DFT results

1. Al5BN6 [R3]: DFT-r2SCAN mean atomic volume 9.6 Å3/atom
2. trigonal GeSSe [P3m1], +1% uniaxial strain along [1-100]: PBE+D3 mean atomic volume 21.7 Å3/atom
3. body-centered cubic Li: AM05 mean atomic volume 20.6 Å3/atom; vs observed: volume = 21.05 Å³/atom (20 K, diffraction)
4. orthorhombic NbMo3 [Cmmm], -2% uniaxial strain along [010]: PET-OMat-S (machine-learned potential) mean atomic volume 16.3 Å3/atom
5. trigonal ZrGeSi2O8 [P3m1]: DFT-PBEsol mean atomic volume 21.0 Å3/atom
6. trigonal MoSiC2 [P3m1], at 8 GPa: DFT-r2SCAN mean atomic volume 11.2 Å3/atom
7. orthorhombic MnCoPt2Ni4 [Pmm2]: PET-OMat-S (machine-learned potential) mean atomic volume 12.4 Å3/atom
8. Cu2OSe [P-6m2], at 6 GPa: DFT-PBE mean atomic volume 15.1 Å3/atom
9. hexagonal Li2AgP [P6_3/mmc], at 1.5 GPa: DFT-PBE mean atomic volume 15.3 Å3/atom
10. Ba2SrTi3O9 [P3m1], +1.5% biaxial strain in the (001) plane: DFT-PBE (remark: doubtful: the cells may differ in a second way, such as a distortion that only some of them made, so their differences needn't come from the stated change) mean atomic volume 13.5 Å3/atom
11. Ba4Ti3O10 [Cmce], -2.25% uniaxial strain along [010]: rigid-ion Morse (force field) mean atomic volume 13.7 Å3/atom
12. pyrite-type PtAs2: PET-OMAD-S (machine-learned potential) mean atomic volume 17.9 Å3/atom; vs observed: volume = 17.71 Å³/atom (diffraction)
13. α-Sn [Fd-3m], +1.6% uniaxial strain along [001]: PET-OMAD-S (machine-learned potential) mean atomic volume 35.0 Å3/atom; vs observed: unstrained Sn (Fd-3m): volume = 34.19 Å³/atom (diffraction)
14. trigonal MgZn2O3 [P3m1], P3m1 order with 17% unlike pairs: DFT-PBEsol mean atomic volume 11.9 Å3/atom
15. B3N2P [Imm2], +0.8% uniaxial strain along [100]: GFN1-xTB (tight binding) mean atomic volume 7.8 Å3/atom
16. trigonal ordered Bi2Te0.5Se0.5 [P-3m1]: DFT-PBE mean atomic volume 33.8 Å3/atom
17. tetragonal Pb2ScNbO6 [P4/mmm]: DFT-PBEsol mean atomic volume 13.3 Å3/atom
18. rhombohedral Ge2SiC [R3m], at 9 GPa: DFT-PBE mean atomic volume 14.6 Å3/atom
19. tetragonal ordered Zr0.75Ti0.25O2 [I-42m]: CHGNet 0.3.0 (machine-learned potential) mean atomic volume 11.5 Å3/atom
20. Li2NbSe2 [P-4m2]: DFT-PBEsol mean atomic volume 20.5 Å3/atom
21. orthorhombic TiMoSi4 [F222], +2% uniaxial strain along [100]: DFT-PBEsol mean atomic volume 13.7 Å3/atom
22. cubic FePt [Pm-3m]: DFT-PBEsol (remark: not the ground state) mean atomic volume 13.8 Å3/atom; vs observed: FePt (P4/mmm): volume = 13.80 Å³/atom (diffraction)
23. rhombohedral YSc2In2N5 [R3m]: DFT-PBEsol mean atomic volume 12.3 Å3/atom
24. monoclinic LiAlI4 [P2_1/m]: PBE+D3(BJ) mean atomic volume 36.7 Å3/atom
25. orthorhombic YRe2SiC [Cmcm]: DFT-PBEsol mean atomic volume 15.3 Å3/atom
26. monoclinic FeCoB2 [P2_1/m], -3% biaxial strain in the (100) plane: PET-OMat-S (machine-learned potential) mean atomic volume 7.6 Å3/atom
27. tetragonal ordered InP0.5As0.5 [P-4m2]: DFT-PBEsol mean atomic volume 26.7 Å3/atom
28. yavapaiite-type BaGeP2O8 [C2/m]: DFT-PBEsol mean atomic volume 13.1 Å3/atom; vs observed: volume = 12.95 Å³/atom (293 K, diffraction)
29. cubic PbMgFeH6 [F-43m], at 12 GPa: MACE-MPA-0 (machine-learned potential) mean atomic volume 7.9 Å3/atom
30. trigonal ordered Ge0.5Si0.5O2 [P3], P3 order with 50% unlike pairs: SevenNet-0 (machine-learned potential) mean atomic volume 17.1 Å3/atom
31. hexagonal-diamond Ge [P63/mmc], +2.4% biaxial strain in the (10-10) plane: Tersoff (force field) mean atomic volume 23.5 Å3/atom; vs observed: unstrained Ge (Fd-3m): volume = 22.63 Å³/atom (diffraction)
32. tetragonal Bi2MnAlO6 [P4/mmm], at 8 GPa: PET-OMat-S (machine-learned potential) mean atomic volume 11.0 Å3/atom